formula; space group; case; experimental value; theory; result
Cu3Se2Te2V; Cmm2; P1-ordered; -; HSE06 hybrid DFT; cell volume per atom 24.6 Å3/atom
TiAl4; I4/m; -; -; r2SCAN meta-GGA; calculated band gap E_g 0.00 eV
As4CaCo4Sr; I422; -; -; DFT (PBEsol); cell volume per atom 15.8 Å3/atom
HfTi3N2; P4mm; -; -; r2SCAN meta-GGA; "density ρ 7.440 g/cm3; mean nearest-neighbour distance 2.092 angstrom; a-axis lattice constant 3.125 angstrom; c 7.999 angstrom; mean first-shell distance at the Ti site 2.158 angstrom"
C14H12N2O4; P-1; -1.6% biaxial strain in the (001) plane; -; DD-RSH-CAM; calculated band gap E_g 5.84 eV
Rb2CdPbTe4; P42/mcm; -; -; DFT (PBEsol); cell volume per atom 34.5 Å3/atom
FeLu3O6; Cmc21; -; -; HSE06 hybrid DFT; "largest local magnetic moment (spin contribution) 4.056 Bohr magnetons; 50th-percentile optical transition energy 11.23 eV"
Fe8MnPd4Pt3; P4mm; -; -; r2SCAN meta-GGA; cell volume per atom 13.7 Å3/atom
AlAu6La2; P-3m1; -; -; PET-MAD-S 1.6 (machine-learned potential); "stiffness matrix element C44 22.80 GPa; VRH Poisson's ratio 0.415; longitudinal sound velocity v_l (polycrystalline) 3.015 km/s; polycrystalline transverse sound velocity 1.151 km/s; Θ_D (elastic) 139.6 K"
AgAlS2; P3m1; -; "a = 3.5, c = 6.84 Å (diffraction); AgAlS2 (chalcopyrite, I-42d): density = 3.94 g/cm³"; HSE06 hybrid DFT; "a-axis lattice constant 3.519 angstrom; c 6.858 angstrom; density ρ 4.492 g/cm3; mean nearest-neighbour distance 2.413 angstrom"
Co5Ni2Pd; R3m; at 10 GPa; -; EAM (force field); cell volume per atom 11.1 Å3/atom
B4Co2Nb; Immm; -; -; AM05; N(E) within ~0.2 eV of E_F 0.303 states/eV per atom